Crystal  Symmetry  System  experiment  Functional  Remark  Result
monoclinic Ge1 Mo1 Si3 W1  Pm, No. 6  -  -  PBEsol  -  N(E) within ~0.4 eV of E_F 0.154 states/eV per atom
trigonal Ge1 Ni2 Ru2 Si1  P3m1, No. 156  2.5 GPa  -  PBEsol  -  calculated energy gap 0.00 eV
ZnCdW2O8  P2  -  -  r²SCAN  -  minimum distance from W to its nearest neighbors 1.792 Å; maximum first-shell W–neighbour separation r_max 2.102 Å
tetragonal Co1 Fe6 Pt1  P4/mmm, No. 123  (110)-plane biaxial strain: +3%, cell clamped out of plane  -  PBEsol  -  net magnetization 2.31 Bohr magnetons per atom
tetragonal O9 Pb3 Ti2 Zr1  P4mm, No. 99  -  -  HSE06  -  calculated energy gap 2.88 eV
epsilon-FeSi  P2_13, No. 198  -  a = 4.489 Å (B20, 298 K), density = 6.21 g/cm³ (cubic)  PBEsol  -  unit cell dimension a 4.423 Å; D_calc 6.444 g/cc; average nearest-neighbor distance 2.269 Å; shortest interatomic distance involving Fe 2.269 Å
orthorhombic O5 Sb1 Ta1  Pmc2_1, No. 26  -  -  PBE  -  average electron effective mass 0.97 m_e
monoclinic ordered GeS0.5Te0.5  Cm, No. 8  -2% (001) biaxial strain  -  r²SCAN  -  cell volume per atom 24.2 Å^3/atom
trigonal N2 Sc1 Y1  P3m1, No. 156  -  -  PET-MAD-S 1.6 (machine-learned potential)  -  E_form -2.06 eV/atom
SnPtTe4  P-3m1  -  -  HSE03  -  calculated energy gap 0.00 eV
rhombohedral Ge2 Mg1 O6 Zn1  R3, No. 146  -  -  rigid-ion Morse (force field)  -  isotropic shear modulus μ (Hill approximation) 89.68 GPa; VRH Young's modulus 232.3 GPa; elastic stiffness coefficient c11 383.4 GPa; elastic stiffness coefficient c12 147.9 GPa; elastic stiffness coefficient c13 88.78 GPa; elastic stiffness coefficient c33 309.0 GPa
tetragonal Ag1 In1 Se4 Zn2  I-42m, No. 121  -  -  SevenNet-0 (machine-learned potential)  -  E_form -0.56 eV/atom
tetragonal Ge5 Hf1 N8  I-4, No. 82  -  -  PET-OMat-S (machine-learned potential)  -  frequency of the lowest Γ-point optical mode (negative values denote imaginary frequencies) 54.31 cm^-1
monoclinic Ge1 Hf1 Si3 Ti3  Pm, No. 6  +2% axial strain in the [001] direction  -  r²SCAN  -  calculated energy gap 0.00 eV
orthorhombic Br2 H1 Mg1 Rb1  Pmmm, No. 47  -  -  PBE  -  calculated energy gap 4.11 eV
monoclinic Ge1 Pd1 Pt7 Si7  Pm, No. 6  -  -  PBEsol  -  E_form -0.70 eV/atom
tetragonal Hg6 S7 Zn1  I-4m2, No. 119  -  -  MACE-MPA-0 (machine-learned potential)  -  B_0 50 GPa
orthorhombic Cr2 Sn1 V1  Ama2, No. 40  -  -  MACE-MPA-0 (machine-learned potential)  -  E_form 0.18 eV/atom
tetragonal ordered Zr0.5Ti0.5O2  I-4m2, No. 119  -  Zr0.5Ti0.5O2 (zirconium titanate, Zr/Ti disordered, Pbcn): highest zone-centre phonon = 790 cm⁻¹ (powder, Raman spectroscopy)  PBE  without LO-TO splitting  highest phonon wavenumber at q = 0 (without LO–TO splitting) 644 cm^-1
cubic F6 K1 Na1 Zn2  Fm-3m, No. 225  +3% axial strain in the [001] direction  -  PW91  -  strain-induced change in total energy 4.091 meV per atom; uniaxial tensile stress (negative in compression) 2.922 GPa
alpha-Zn3V2O8  -  +0.8% (100) biaxial strain  -  r²SCAN  -  cell volume per atom 11.2 Å^3/atom
monoclinic B2 Ga1 N2 P1  Cm, No. 8  15 GPa  -  rev-vdW-DF2  doubtful  m_h* (harmonic average over directions) 0.488 m_e
Na3As-type Rb3Sb  -  -  Rb3Sb (cubic): band gap = 1.0 eV (p-type)  revPBE+D3  -  calculated energy gap 0.23 eV
Cd2SSe  P-4m2  +3% biaxial strain in the (001) plane  -  PET-OMat-S (machine-learned potential)  -  strain-induced change in total energy 6.740 meV per atom; mean in-plane stress (negative in compression) 1.297 GPa